DFT results

rock-salt NaBr (space group Fm-3m) by PBEsol+D3(BJ) (remark: without LO-TO splitting) -> top zone-centre optical mode 159 cm-1 [expt.: NaBr (Fm-3m): highest zone-centre phonon = 135 cm⁻¹ (film, far-infrared transmission)]
fluorite-type AuGa2, at 2.5 GPa by PBE+D3 (remark: without LO-TO splitting) -> top zone-centre optical mode 162 cm-1
B2 MgAg (space group Pm-3m), +4.5% biaxial strain in the (001) plane, other dimensions held by DFT (LDA) (remark: without LO-TO splitting) -> top zone-centre optical mode 190 cm-1
D022 TaAl3 (space group I4/mmm) by PET-OMAD-S (machine-learned potential) (remark: without LO-TO splitting) -> top zone-centre optical mode 339 cm-1